{"compound": "GeSb2Te4", "space_group": "No. 160", "system": "+2% biaxial strain in the (0001) plane, other dimensions held", "lab value": "GeSb2Te4 (alloy, R-3m): highest zone-centre phonon 172.5 cm⁻¹ (film, Raman scattering at 633 nm)", "method": "r2SCAN+rVV10", "remark": "without LO-TO splitting", "top optical phonon [cm-1]": 177}
{"compound": "GaBP2", "space_group": "No. 115", "system": "-0.8% uniaxial strain along [100]", "method": "DFT (PBEsol)", "energy relative to the unstrained cell [meV/atom]": 0.726, "uniaxial stress, positive in tension [GPa]": -1.730}